Calculated properties

formula & space group & system & experimental value & theory & remark & result \\
\hline
2H-VSe$_2$ & P6$_3$/mmc & keeping the TaSe$_2$ lattice & - & r2SCAN+rVV10 & doubtful & average DOS within approximately ±0.2 eV of the Fermi level 0.124 states/eV per atom; spin polarisation of the electronic states near the Fermi level 81.55 % \\
Sc2AlBi3 & P-6m2 & on the lattice of Sc2AlSb3 & - & r2SCAN & - & average DOS within approximately ±0.2 eV of the Fermi level 0.258 states/eV per atom \\
MgZn & R-3m & at 5 GPa & - & LDA & - & average DOS within approximately ±0.2 eV of the Fermi level 0.344 states/eV per atom; average electron speed at the Fermi level 12.06 10⁵ m/s; H − H(CsCl-type) 113.3 meV atom⁻¹ \\
AlAg & R$\bar{3}$m & - & - & PBEsol & - & average DOS within approximately ±0.2 eV of the Fermi level 0.349 states/eV per atom; direction-averaged Drude plasma frequency 8.098 eV; Drude plasma frequency for light polarized in the basal plane 8.536 eV; unscreened plasma frequency along c 7.140 eV; mean ρ$_0$ × λ over crystal directions 8.482 10⁻¹⁶ Ω m²; ρλ perpendicular to the c-axis 7.428 10⁻¹⁶ Ω m² \\
Ti & P6/mmm & - & - & SCAN & - & average DOS within approximately ±0.2 eV of the Fermi level 0.820 states/eV per atom; average electron speed at the Fermi level 2.302 10⁵ m/s \\
Ir3RhAl4 & Im-3m & - & - & RPBE & doubtful & average DOS within approximately ±0.2 eV of the Fermi level 0.275 states/eV per atom \\
Al$_5$Ni$_2$ & I4/mmm & under uniaxial strain of +2.4% in the [110] direction, other dimensions fixed & - & PBE & - & average DOS within approximately ±0.2 eV of the Fermi level 0.336 states/eV per atom; applied uniaxial stress (σ > 0 for tension) 4.162 GPa \\
ordered PtNiSi$_{0.5}$Ge$_{1.5}$ & Pm & under biaxial strain of +1.5% in the (001) plane & - & PBE & - & average DOS within approximately ±0.2 eV of the Fermi level 0.344 states/eV per atom; E$_{strained}$ − E$_{unstrained}$ 4.124 meV atom⁻¹; half-trace of the in-plane stress tensor (compression negative) 2.945 GPa \\
PdNi & P$\bar{3}$m1 & - & - & PBEsol & - & average DOS within approximately ±0.2 eV of the Fermi level 1.713 states/eV per atom; spin polarisation of the electronic states near the Fermi level -58.33 %; maximum spin magnetic moment on a single atom 0.802 Bohr magnetons \\
Pt & Fm$\bar{3}$m & under biaxial strain of -0.5% in the (001) plane & - & WC & - & average DOS within approximately ±0.2 eV of the Fermi level 1.872 states/eV per atom; average electron speed at the Fermi level 4.090 10⁵ m/s \\
AgW$_3$Ta & Cm & at a pressure of 7.5 GPa & - & PBEsol & - & average DOS within approximately ±0.2 eV of the Fermi level 0.613 states/eV per atom \\
MoTaHfC$_3$ & P3m1 & - & - & optB88-vdW & - & average DOS within approximately ±0.2 eV of the Fermi level 0.408 states/eV per atom \\
CsCl-type AlRu & - & under biaxial strain of -0.75% in the (111) plane & - & AM05 & - & average DOS within approximately ±0.2 eV of the Fermi level 0.763 states/eV per atom; average electron speed at the Fermi level 5.745 10⁵ m/s; E$_{strained}$ − E$_{unstrained}$ 2.058 meV atom⁻¹; half-trace of the in-plane stress tensor (compression negative) -3.512 GPa \\
PbGaTe & R$\bar{3}$m & - & - & MS2 & - & average DOS within approximately ±0.2 eV of the Fermi level 0.525 states/eV per atom \\
ordered AlAs$_{0.25}$Sb$_{0.75}$ & Cmmm & at a pressure of 6 GPa & - & r2SCAN & - & average DOS within approximately ±0.2 eV of the Fermi level 0.406 states/eV per atom \\
Pt$_3$Ru$_5$ & P$\bar{6}$m2 & under biaxial strain of +2.4% in the (0001) plane & - & PBEsol & - & average DOS within approximately ±0.2 eV of the Fermi level 1.154 states/eV per atom; E$_{strained}$ − E$_{unstrained}$ 26.53 meV atom⁻¹; half-trace of the in-plane stress tensor (compression negative) 12.11 GPa \\
Mn$_2$Sr$_2$O$_5$ & P4/mmm & relaxed from Cmmm & Mn2Sr2O5 (Pbam): ordered moment = 3.44 μB (for Mn, at 20 K, by neutron diffraction, on a powder) & PBEsol & not the ground state & average DOS within approximately ±0.2 eV of the Fermi level 0.123 states/eV per atom; spin polarisation of the electronic states near the Fermi level 40.25 %; maximum spin magnetic moment on a single atom 3.192 Bohr magnetons; ΔE relative to Pbam 18.12 meV atom⁻¹ \\
SrMn2As2 & P-3m1 & -2% biaxial strain in the (0001) plane & unstrained SrMn2As2 (trigonal CaAl2Si2-type, P-3m1): ordered moment = 3.6 μB (for Mn, neutron diffraction) & LDA & not the ground state & average DOS within approximately ±0.2 eV of the Fermi level 0.766 states/eV per atom; spin polarisation of the electronic states near the Fermi level 21.35 %; maximum spin magnetic moment on a single atom 1.995 Bohr magnetons \\
Al$_5$CuNiPt$_2$ & P3m1 & uniaxial [0001] strain of +1.5% & - & PBEsol & - & average DOS within approximately ±0.2 eV of the Fermi level 0.467 states/eV per atom; applied uniaxial stress (σ > 0 for tension) 1.210 GPa \\
Ni$_2$Ru$_3$ & P4/mmm & - & - & revTPSS & - & average DOS within approximately ±0.2 eV of the Fermi level 1.350 states/eV per atom \\
ordered W$_{0.5}$Mo$_{0.5}$N & Pmm2 & under biaxial strain of +0.5% in the (010) plane & - & PBE+SOC & - & average DOS within approximately ±0.2 eV of the Fermi level 0.515 states/eV per atom; average electron speed at the Fermi level 5.418 10⁵ m/s \\
NiFe$_3$ & Pm$\bar{3}$m & keeping the Fe$_3$Pt lattice & - & r2SCAN & - & average DOS within approximately ±0.2 eV of the Fermi level 1.055 states/eV per atom; spin polarisation of the electronic states near the Fermi level -74.49 %; maximum spin magnetic moment on a single atom 3.051 Bohr magnetons \\
VPtSe₄ & C2/m & (100) in-plane biaxial strain of -0.8% & - & PBE+D3(BJ) & - & average DOS within approximately ±0.2 eV of the Fermi level 0.403 states/eV per atom; spin polarisation of the electronic states near the Fermi level 59.81 %; maximum spin magnetic moment on a single atom 1.250 Bohr magnetons; E$_{strained}$ − E$_{unstrained}$ 1.124 meV atom⁻¹; half-trace of the in-plane stress tensor (compression negative) -1.017 GPa \\
ordered CoNiSi$_{0.5}$Ge$_{1.5}$ & Pm & - & - & PBE & - & average DOS within approximately ±0.2 eV of the Fermi level 0.377 states/eV per atom \\
MnAu & Pm$\bar{3}$m & keeping the NiMn lattice & - & r2SCAN & - & average DOS within approximately ±0.2 eV of the Fermi level 0.522 states/eV per atom; average electron speed at the Fermi level 7.042 10⁵ m/s; spin polarisation of the electronic states near the Fermi level -51.65 %; Voigt–Reuss–Hill shear modulus 75.58 GPa; VRH-averaged elastic modulus E 213.7 GPa; C$_{11}$ 428.0 GPa \\
rock-salt ScSb & Fm-3m & -1% uniaxial strain along [001] & - & LDA & - & average DOS within approximately ±0.2 eV of the Fermi level 0.187 states/eV per atom; average electron speed at the Fermi level 6.999 10⁵ m/s; E$_{strained}$ − E$_{unstrained}$ 1.431 meV atom⁻¹; applied uniaxial stress (σ > 0 for tension) -1.865 GPa \\
WSnPtSe$_6$ & P3m1 & keeping the PtSnWS$_6$ lattice & - & rev-vdW-DF2 & doubtful & average DOS within approximately ±0.2 eV of the Fermi level 0.174 states/eV per atom \\
Ti2Nb3Mo3 & Pmm2 & +2.4% biaxial strain in the (010) plane & - & r2SCAN+rVV10 & - & average DOS within approximately ±0.2 eV of the Fermi level 1.240 states/eV per atom \\
PtTaAs$_2$Br$_2$ & Pm & - & - & PBE+D3(BJ) & - & average DOS within approximately ±0.2 eV of the Fermi level 0.364 states/eV per atom \\
MoTiC & P3m1 & uniaxial [0001] strain of +1% & - & TPSS & - & average DOS within approximately ±0.2 eV of the Fermi level 0.532 states/eV per atom; average electron speed at the Fermi level 1.981 10⁵ m/s \\
Fe2PtPd2Ni3 & Pmm2 & - & - & LDA & - & average DOS within approximately ±0.2 eV of the Fermi level 0.862 states/eV per atom; spin polarisation of the electronic states near the Fermi level -60.72 %; maximum spin magnetic moment on a single atom 2.991 Bohr magnetons \\
L12 Cu$_3$Pd & Pm$\bar{3}$m & - & - & PW91 & - & average DOS within approximately ±0.2 eV of the Fermi level 0.354 states/eV per atom; Voigt–Reuss–Hill shear modulus 49.38 GPa; VRH-averaged elastic modulus E 134.3 GPa; C$_{11}$ 193.2 GPa; C$_{12}$ 143.3 GPa; C$_{44}$ 77.77 GPa \\